Task: estimate the WC result for the (100) face of Ag3Li in I4/mmm (4.0 Å film) (remark: doubtful: the k-mesh, or the interpolation on it, may be too coarse).
Answer: DOS near E_F (about ±0.2 eV) 0.197 states/eV per atom

Q: What does SevenNet-0 (machine-learned potential) give for Ti6CN5 in Cmmm (remark: without LO-TO splitting)?
A: The highest phonon wavenumber at q = 0 (without LO–TO splitting) is 576 cm⁻¹.

Task: estimate the rVV10 result for MoWTe2S2 in P3m1.
Answer: mixing enthalpy with respect to P-6m2 WMoTe4 and P-6m2 WMoS4 54.72 meV atom⁻¹

Task: estimate the PW91 result for a neutral Ge vacancy (next to 1 Ge and 3 Si) in GeSi3 in P3m1 (36-atom cell) (remark: doubtful).
Answer: total spin magnetic moment of the cell 0.350 μB and largest local spin magnetic moment μ_spin 0.025 μB

Task: estimate the MACE-MPA-0 (machine-learned potential) result for rutile chromium dioxide in P42/mnm.
Answer: average volume per atom 10.1 Å³/atom
Experiment gives CrO2 (P42/mnm) a volume of 9.50 Å³/atom (diffraction).

Q: What does PBEsol give for LiBGeO4 in I-4?
A: The ΔH_f is -2.16 eV/atom.

Task: estimate the BLYP result for Ta2NaKO6 in R3.
Answer: effective mass of electrons 3.28 m_0

Q: What does revPBE give for the (11-20) face of CuPt-ordered GaAs0.5Sb0.5 (6.2 Å film) (remark: doubtful: it includes the strain energy of another functional's geometry)?
A: The surface energy σ is 0.41 J m⁻².

Task: estimate the PBE result for a neutral H interstitial in ordered Sn1.5Ge1.5N4 in P-6 (28-atom cell).
Answer: greatest distance moved by any host atom 0.022 Å

Task: estimate the r2SCAN result for Pt3Fe3Sb2As in P-6 (remark: doubtful: it includes the strain energy of another functional's geometry).
Answer: ΔH_f 0.08 eV/atom

Q: What does HSE06@PBE give for the (010) face of ordered Ga0.5Al0.5As in Cm (4.0 Å film)?
A: The calculated energy band gap is 2.37 eV.

Task: estimate the PBEsol result for As at the O position in zircon-type hafnium silicate (1 in 24) (remark: doubtful: it includes the strain energy of another functional's geometry).
Answer: substitutional energy 9.82 eV

Q: What does PBE give for Cl at the O position in delafossite CoPdO2 in R-3m (1 in 14)?
A: The DOS near E_F (about ±0.4 eV) is 0.395 states/eV per atom.

Q: What does PBE+D3(BJ) give for a neutral Cu interstitial in ZrHf4Se9Te in P3m1 (45-atom cell)?
A: The DOS near E_F (about ±0.4 eV) is 0.167 states/eV per atom.

Q: What does PBE+D3(BJ)+SOC give for ordered BeTe0.75Se0.25 in P-43m?
A: The mixing enthalpy with respect to F-43m BeTe and F-43m BeSe is 25.53 meV atom⁻¹.

Task: estimate the rev-vdW-DF2 result for a sheet of Sb2SeTe2 in R3m (2 layers) (remark: doubtful).
Answer: ionization potential (IP) 4.72 eV

Task: estimate the PBE result for Sn3CSi8 in Cm (remark: doubtful: it includes the strain energy of another functional's geometry).
Answer: mixing enthalpy with respect to Cm SnSi2 and Cm CSi2 19.64 meV atom⁻¹

Task: estimate the HSE06@PBE result for ZrSiC2 in P63mc.
Answer: calculated energy band gap 1.34 eV

Q: What does PBEsol give for ordered Zn0.5Cd0.5O in P4/mmm?
A: The B_0 is 161 GPa.

Q: What does rev-vdW-DF2 give for a two-dimensional structure of 6R-tantalum disulfide in R3m (3 layers)?
A: The work function φ is 6.12 eV.
As measured, TaS2 (P63/mmc) has a work function of 5.6 eV.

Q: What does HSE06 give for the (010) face of ordered Sb2Se0.5Te2.5 in C2/m (6.3 Å film) (remark: doubtful: the step to a band edge, which was taken from another method's bands, may not hold here)?
A: The calculated E_g (direct) is 0.186 eV.

Q: What does HSE06+D3(BJ) give for the (11-20) surface of In2PSb in P3m1 (8.9 Å film)?
A: The calculated E_g (direct) is 1.650 eV.

Q: What does r2SCAN+D3(BJ) give for neutral Y on the Sc site (site 2 of 2) in Al2InYSc2N6 in P1 (36-atom cell, from the pure elements) (remark: doubtful: it includes the strain energy of another functional's geometry)?
A: The formation energy E_f is 0.32 eV.

Task: estimate the PBEsol result for the (11-20) face of SnPbSSe in R3m (6.3 Å film).
Answer: ionization potential (IP) 4.28 eV

Task: estimate the PBE result for the (110) face of CuOsZr2 in P4/mmm (6.9 Å film).
Answer: surface energy σ 1.61 J m⁻²

Task: estimate the PBE result for the (110) face of MnV in Pm-3m (6.0 Å film) (remark: doubtful).
Answer: DOS near E_F (about ±0.2 eV) 1.139 states/eV per atom

Q: What does PBE give for Cu2La2SrBaB2O10 in P4 (remark: doubtful: it includes the strain energy of another functional's geometry)?
A: The mixing enthalpy with respect to P4bm BaLaCuBO5 and P4bm SrLaCuBO5 is 1.063 meV atom⁻¹.

Q: What does PBE give for V2CN in P4/mmm?
A: The ΔH_f is -0.75 eV/atom.

Q: What does PBEsol give for KLi3 in Fm-3m?
A: The average volume per atom is 32.0 Å³/atom.

Q: What does r2SCANh give for Se substituting for Cl in ScCl3 in R-3 (under +1.5% of biaxial strain in the (0001) plane, 1 in 24) (remark: doubtful)?
A: The calculated largest spacing between adjacent energy levels near the Fermi level is 2.091 eV.

Q: What does HSE06@PBE give for the (010) face of AlGaInP3 in Imm2 (5.9 Å film)?
A: The ionization potential (IP) is 5.75 eV.

Task: estimate the PBE result for the (11-20) surface of WMoN2 in P63/mmc (4.3 Å film).
Answer: mean nearest-neighbor separation 2.077 Å, height difference between the highest and lowest nuclei in the film 2.724 Å and separation of the closest pair of atoms 2.032 Å